{"compound": "MoGeO4", "space_group": "P-421m", "method": "TASK", "magnetic moment [μB/atom]": 0.33}
{"compound": "D019 MoCo3", "space_group": "P63/mmc", "method": "r²SCAN", "magnetic moment [μB/atom]": 0.48}
{"compound": "MnCoNbSi2", "space_group": "I-4m2", "method": "HSE", "remark": "not the ground state", "magnetic moment [μB/atom]": 0.99}
{"compound": "hexagonal close-packed nickel", "system": "+3% uniaxial strain along [0001], other dimensions held", "method": "r2SCAN-L", "magnetic moment [μB/atom]": 0.66, "experimental value": "unstrained Ni (Fm-3m): saturation moment per atom = 0.616 μB (near 0 K)"}
{"compound": "Rh2Co3", "space_group": "Fmmm", "system": "at 5 GPa", "method": "GGA-PBEsol", "magnetic moment [μB/atom]": 1.17}
{"compound": "Gd3Si2", "space_group": "P4/mbm", "method": "PBEsol+SOC", "magnetic moment [μB/atom]": 4.41}
{"compound": "C2H8CoN2O4Te2", "space_group": "P2_1/c", "system": "at 8 GPa", "method": "N12", "magnetic moment [μB/atom]": 0.06}
{"compound": "MgPt2Ni", "space_group": "P4/mmm", "system": "spins alternating (001) planes", "method": "r²SCAN", "magnetic moment [μB/atom]": 0.00}
{"compound": "HfFe2Al", "space_group": "Fm-3m", "system": "+2% uniaxial strain along [110], other dimensions held", "method": "r²SCAN", "magnetic moment [μB/atom]": 0.82}
{"compound": "CrCu3", "space_group": "Pmmn", "system": "+2% biaxial strain in the (001) plane", "method": "r²SCAN", "magnetic moment [μB/atom]": 0.00}
{"compound": "MnPtCu2", "space_group": "P4/mmm", "system": "at 7.5 GPa", "method": "GGA-PBEsol", "magnetic moment [μB/atom]": 1.13}
{"compound": "VMo2S4", "space_group": "C2/m", "method": "PBEsol+SOC", "magnetic moment [μB/atom]": 0.33}
{"compound": "NiPd2", "space_group": "C2/m", "system": "at 16 GPa", "method": "r²SCAN", "magnetic moment [μB/atom]": 0.52}
{"compound": "Ru2CoCu5", "space_group": "P3m1", "method": "r²SCAN", "magnetic moment [μB/atom]": 0.38}
{"compound": "CoRuNi16", "space_group": "C2/m", "method": "HSE12s", "magnetic moment [μB/atom]": 0.96}
{"compound": "cubic Mn3B7O13Br", "system": "spins up-up-down", "method": "r²SCAN", "magnetic moment [μB/atom]": 0.21}
{"compound": "GdI3O9", "space_group": "P2_1/c", "method": "TASK", "magnetic moment [μB/atom]": 0.54}
{"compound": "TiCo4Pt", "space_group": "F-43m", "system": "-0.5% biaxial strain in the (111) plane", "method": "LDA", "magnetic moment [μB/atom]": 0.77}
{"compound": "Heusler Ni2MnSb", "space_group": "Fm-3m", "method": "GGA-PBEsol", "magnetic moment [μB/atom]": 0.99, "experimental value": "saturation moment per atom = 0.8175 μB (low-temperature magnetization)"}
{"compound": "PbMn2Cl6", "space_group": "P-31m", "method": "revTPSS", "magnetic moment [μB/atom]": 1.11}
{"compound": "Cr4GaTe4Se4", "space_group": "F-43m", "system": "on the lattice of Mo4GaTe4Se4", "method": "GGA-PBEsol", "magnetic moment [μB/atom]": 0.08}
{"compound": "FeMnO3", "space_group": "P2_1/m", "system": "at 8 GPa", "method": "GGA-PBEsol", "magnetic moment [μB/atom]": 1.40}
{"compound": "HfZrCo2Au2Zn2", "space_group": "P-4m2", "method": "GGA-PBEsol", "magnetic moment [μB/atom]": 0.20}
{"compound": "vanadium dioxide", "space_group": "I4_1/amd", "method": "optB86b-vdW", "magnetic moment [μB/atom]": 0.33}
{"compound": "LaMn2Si2N", "space_group": "Cmmm", "method": "HSE", "magnetic moment [μB/atom]": 0.00}
{"compound": "CsMnFeCl6", "space_group": "P-31c", "method": "r²SCAN", "remark": "not the ground state", "magnetic moment [μB/atom]": 1.11}
{"compound": "Sc2CrCo9", "space_group": "P4/mmm", "method": "GGA-PBEsol", "remark": "doubtful", "magnetic moment [μB/atom]": 0.66}
{"compound": "FeCo3Al2", "space_group": "P4/mmm", "system": "+1% uniaxial strain along [001]", "method": "PBEsol+SOC", "magnetic moment [μB/atom]": 0.85}
{"compound": "FeTi2Ga2", "space_group": "P4/mbm", "system": "+3% biaxial strain in the (001) plane, other dimensions held", "method": "r²SCAN", "remark": "doubtful", "magnetic moment [μB/atom]": 0.25}
{"compound": "plutonium dodecaboride", "space_group": "Fm-3m", "system": "+1% uniaxial strain along [001]", "method": "PBEsol+SOC", "magnetic moment [μB/atom]": 0.28}
{"compound": "Mn5Ga2Ge", "space_group": "I-4m2", "system": "-2% biaxial strain in the (001) plane", "method": "r²SCAN", "remark": "not the ground state", "magnetic moment [μB/atom]": 0.00}
{"compound": "Mn2GeCl6", "space_group": "P-31m", "method": "rev-vdW-DF2", "magnetic moment [μB/atom]": 1.11}